| crystal | space group | case | theory | remark | result | experiment |
|---|---|---|---|---|---|---|
| orthorhombic GeSi₁₁ | Pmm2, #25 | - | optB88-vdW | without LO-TO splitting | highest zone-center phonon 502 cm-1 | - |
| orthorhombic Ti₂NbVO₈ | Cmm2, #35 | +3.6% uniaxial deformation along [010] | rev-vdW-DF2 | - | largest spin moment on one atom 1.537 μB | - |
| tetragonal ScAlO₃ (scandium aluminate) | I4/mcm, #140 | - | SCAN | doubtful: it includes the strain energy of another functional's geometry | formation energy -3.5 eV/atom | - |
| Cs2ZrBrI5 | I4mm | - | r²SCAN+D3(BJ)-ATM | - | calculated smallest direct gap 2.078 eV | - |
| trigonal ordered In₀.₅Ga₀.₅As | P3m1, #156 | - | PBEsol | doubtful: it includes the strain energy of another functional's geometry | formation energy -0.2 eV/atom | - |
| trigonal Ti₂Mo₅CrN₈ | P3m1, #156 | biaxial ε_∥ = +3%, (0001) plane | LDA | - | calculated band gap 0.0 eV | - |
| chalcopyrite CuGaSe2 | I-42d | -0.5% uniaxial strain along [001] | PET-OMAD-S+D3(BJ) (machine-learned potential) | - | volume 21 Å³/atom | unstrained CuGaSe2 (I-42d): volume = 21.76 Å³/atom (293 K, diffraction) |
| hcp Ag | P63/mmc | - | LDA | - | volume 16 Å³/atom | volume = 17.81 Å³/atom (diffraction) |
| hexagonal WHfSe₂Te₂ | P6̄m2, #187 | +1% uniaxial deformation along [112̄0] | PBEsol | - | density of states within about 0.2 eV of the Fermi level 0.331 states/eV per atom | - |
| LuNi2Si2 | I4/mmm | on the lattice of LuPt2Si2 | SCAN | - | density of states within about 0.2 eV of the Fermi level 0.605 states/eV per atom | - |
| tetragonal Ba₂YCu₃O₈ | P4/mmm, #123 | ε_biax = -3% in the (001) plane, all other strains zero | r2SCAN | - | energy relative to the unstrained cell 30.48 meV/atom; mean in-plane stress, positive in tension -14.29 GPa | - |
| tetragonal Cu₂GeO₄ | I4̄2m, #121 | - | SevenNet-l3i5 (machine-learned potential) | doubtful: it relaxed to a cell whose proportions differ from the given one's by over 8% | formation energy -0.9 eV/atom | - |
| CuInO2 | P3m1 | -1.5% biaxial strain in the (0001) plane | MACE-MPA-0 (machine-learned potential) | - | energy relative to the unstrained cell 4.044 meV/atom; mean in-plane stress, positive in tension -3.019 GPa | - |
| trigonal LiBS₂ (lithium metathioborate) | P3m1, #156 | -2% uniaxial deformation along [0001] | LDA | without LO-TO splitting | highest zone-center phonon 939 cm-1 | - |
| hexagonal VSiC₂ | P6₃mc, #186 | - | LDA | - | density of states within about 0.2 eV of the Fermi level 0.519 states/eV per atom | - |
| CoIrCl₆ | - | nanosheet | TPSS | - | calculated smallest direct gap 1.131 eV | - |
| A15 trivanadium silicide | - | - | r2SCAN | without LO-TO splitting | highest zone-center phonon 350 cm-1 | - |
| MgPt2 | Fd-3m | on the lattice of NaPt2 | PET-OMAD-S (machine-learned potential) | without LO-TO splitting | highest zone-center phonon 257 cm-1 | - |
| trigonal Si₂CGe | P3m1, #156 | -0.75% uniaxial deformation along [0001] | r2SCAN | - | volume 15 Å³/atom | - |
| Ca2AuAs | Fm-3m | +3% biaxial strain in the (110) plane | PBE | - | energy relative to the unstrained cell 12.00 meV/atom; mean in-plane stress, positive in tension 2.498 GPa | - |
| cubic LiAg₂Cd | Fm3̄m, #225 | cell parameters taken from MgAg₂Cd | PBEsol | - | density of states within about 0.2 eV of the Fermi level 0.304 states/eV per atom; mean Fermi velocity 11.76 10⁵ m/s; elastic constant C11 54.50 GPa; elastic constant C12 54.72 GPa; elastic constant C44 32.57 GPa | - |
| RuCoPtSi6 | I4mm | - | PBEsol | - | density of states within about 0.2 eV of the Fermi level 0.399 states/eV per atom | - |
| tetragonal LaPbAlNbO₆ | P4₂/mmc, #131 | - | r2SCAN | - | formation energy -2.8 eV/atom | - |
| tetragonal Pb₃ZrTi₂O₉ | P4mm, #99 | biaxial ε_∥ = +2%, (001) plane | PBEsol | - | electron effective mass 0.83 m_e | - |